With DD-RSH-CAM+SOC, we obtain for tetragonal Cs$_2$BiOF$_5$ in #107 (keeping the Cs$_2$VOF$_5$ lattice) a calculated E$_{gap}$ of 6.93 eV.

Calculations on monoclinic TaPtS$_3$Se in #6 with HSE06+D3(BJ) yield a calculated E$_{gap}$ of 0.00 eV.

With PBEsol, we obtain for orthorhombic Sn$_2$CN$_4$ in #41 a calculated E$_{gap}$ of 1.72 eV.

With GW (G0W0@HSE06), we obtain for triclinic SbBr$_3$ in #2 (under 1 GPa pressure) a calculated E$_{gap}$ of 3.25 eV.

With MS-PBEl, we obtain for cubic Cs$_2$NaAlH$_6$ in #225 a calculated E$_{gap}$ of 2.70 eV.

Calculations on orthorhombic Sr$_2$SnO$_3$Se in #40 with HSE06 yield a calculated E$_{gap}$ of 3.23 eV.

Calculations on MgBe2ZnSe4 in P-42m with HSEsol yield a calculated E$_{gap}$ of 3.50 eV.

With HSEsol+SOC, we obtain for rhombohedral HgGa$_4$P$_4$Se in #160 (keeping the HgGa$_4$As$_4$Se lattice) a calculated E$_{gap}$ of 0.84 eV.

With HSE06, we obtain for CuNiGe3O8 in Cm (-2.25% biaxial strain in the (100) plane) a calculated E$_{gap}$ of 3.58 eV.

Calculations on Na2SrPbBr6 in R3 (on the lattice of Na2SrPbCl6) with r2SCAN yield a calculated E$_{gap}$ of 4.06 eV.

In the lab, unstrained LaScO3 (Pnma) shows a band gap of 6.0 eV (onset of optical conductivity). Calculations on orthorhombic LaScO$_3$ (+2.4% [010] uniaxial strain, lateral dimensions fixed) with PBEsol yield a calculated E$_{gap}$ of 3.91 eV.

Calculations on hexagonal Nb$_2$RuAl$_3$ in #194 with HSE12s+SOC yield a calculated E$_{gap}$ of 0.00 eV.

Calculations on MoN2 in P-6m2 (at 16 GPa) with HSE06 yield a calculated E$_{gap}$ of 1.41 eV.

With HSE06, we obtain for rhombohedral Ca$_4$N$_2$HI in #166 a calculated E$_{gap}$ of 3.05 eV.

Experiment gives Al2O3 (α (sapphire), R-3c) a band gap of 8.8 eV. With PBEsol, we obtain for rhombohedral Al$_2$O$_3$ in #160 a calculated E$_{gap}$ of 4.05 eV.

Measurements on unstrained LiInTe2 (chalcopyrite, I-42d) find a band gap of 1.46 eV. With B1WC, we obtain for chalcopyrite LiInTe$_2$ in #122 (+2.4% biaxial strain parallel to (110), zero out-of-plane strain) a calculated E$_{gap}$ of 2.13 eV.

With GW (G0W0@HSE06), we obtain for CdAl2Te4 in P-42m (on the lattice of ZnAl2Te4) a calculated E$_{gap}$ of 2.54 eV.

With HSE12s+SOC, we obtain for orthorhombic Zr$_2$AuAg in #25 (keeping the Zr$_2$AuZn lattice) a calculated E$_{gap}$ of 0.00 eV.

With r2SCAN, we obtain for rhombohedral Li$_2$AgBiBr$_6$ in #146 a calculated E$_{gap}$ of 2.99 eV.

With WC, we obtain for orthorhombic ordered HfSi$_{0.5}$Ge$_{0.5}$ in #31 a calculated E$_{gap}$ of 0.00 eV.

Calculations on orthorhombic YAuCuIn in #44 with HSE06 yield a calculated E$_{gap}$ of 0.00 eV.

Calculations on orthorhombic MoCo$_2$ in #63 (under 10 GPa pressure) with HISS+SOC yield a calculated E$_{gap}$ of 0.00 eV.

With M06-SX, we obtain for Li2CdSnBr6 in R3 (-0.75% biaxial strain in the (10-10) plane) a calculated E$_{gap}$ of 3.67 eV.

In experiments on unstrained Pd (Fm-3m), the band gap is 0 eV (a metal, no gap). Calculations on face-centered cubic Pd (under biaxial strain of -0.8% in the (110) plane) with AM05 yield a calculated E$_{gap}$ of 0.00 eV.